Ti$_4$TeS$_3$ (space group P$\bar{6}$m2, no. 187) (sheared by +1.5% between the [1$\bar{1}$00] and [11$\bar{2}$0] axes) was studied in MACE-MPA-0 (machine-learned potential), where its elastic strain energy equals 0.675 meV atom⁻¹ and its tangential stress equals 0.891 GPa.
Within PET-OMat-S (machine-learned potential), ScNbGe$_2$Te$_2$ (space group P4mm, no. 99) is found to have a c$_{44}$ of 60.18 GPa.
Within DFT-LDA, HfNbW2Mo2 (space group Imm2) (on the lattice of HfZrW2Mo2) is found to have a theoretical E$_{gap}$ of 0.00 eV.
Measurements on WSi2 (tetragonal, I4/mmm) find a density of 9.87 g/cm³ (theoretical density). WSi$_2$ (space group P6/mmm, no. 191) was studied in r2SCAN meta-GGA, where its ρ$_{calc}$ equals 9.657 g cm⁻³, its avg. NN distance r$_{NN}$ equals 2.514 Å, its a equals 4.299 Å, its cell length c equals 2.578 Å and its minimum pair distance r$_{min}$ around W sites equals 2.578 Å.
As measured, CsCl (Fm-3m) has a volume of 43.24 Å³/atom (diffraction). rock-salt CsCl (space group Fm$\bar{3}$m, no. 225) was studied in DFT-LDA, where its atomic volume equals 38.8 Å³/atom.
Bi (space group P4/nmm, no. 129) was studied in optB88-vdW, where its near-Fermi-level density of states (DOS, window half-width ≈ 0.2 eV) equals 0.602 states/eV per atom.
Ga$_3$P$_2$As (space group P3m1, no. 156) was studied in PBEsol+D3, where its atomic volume equals 21.0 Å³/atom.
Within r2SCAN meta-GGA, TaSi$_4$C$_5$ (space group Imm2, no. 44) is found to have an atomic volume of 11.0 Å³/atom.
Within DFT-LDA, 1T-TiTe2 (space group P-3m1) is found to have a near-Fermi-level density of states (DOS, window half-width ≈ 0.2 eV) of 0.469 states/eV per atom and an average v$_F$ of 4.696 10⁵ m/s.
A nanosheet of RhO$_2$ was studied in rVV10, where its workfunction equals 7.02 eV.
Within revPBE, V2TaMoP4 (space group No. 187) (-3% biaxial strain in the (0001) plane) is found to have a near-Fermi-level density of states (DOS, window half-width ≈ 0.4 eV) of 0.381 states/eV per atom.
Sc$_2$Ge$_2$Te$_5$ (space group P$\bar{3}$m1, no. 164) ((0001) plane strained biaxially by -3%, remaining dimensions unchanged) was studied in rVV10, where its theoretical E$_{gap}$ equals 0.44 eV.
ScInN$_2$ (space group P4/mmm, no. 123) was studied in PET-OMat-S (machine-learned potential), where its formation enthalpy equals -0.79 eV atom⁻¹.
AgInS$_2$ (space group I$\bar{4}$2d, no. 122) (in the unit cell of AgInSe$_2$) was studied in GGA-PBE, where its avg. NN distance r$_{NN}$ equals 2.627 Å and its average S-site bond length (4 nearest neighbors) equals 2.662 Å.
Within GGA-PBEsol, Hf3N2 (space group R3m) (+1.5% biaxial strain in the (0001) plane, other dimensions held) is found to have a near-Fermi-level density of states (DOS, window half-width ≈ 0.2 eV) of 0.629 states/eV per atom, an elastic strain energy of 9.052 meV atom⁻¹ and an average of the two in-plane principal stresses (tension taken as positive) of 6.797 GPa.
YScAlN$_3$ (space group Cm, no. 8) was studied in PET-OMAD-S (machine-learned potential), where its formation enthalpy equals -1.62 eV atom⁻¹.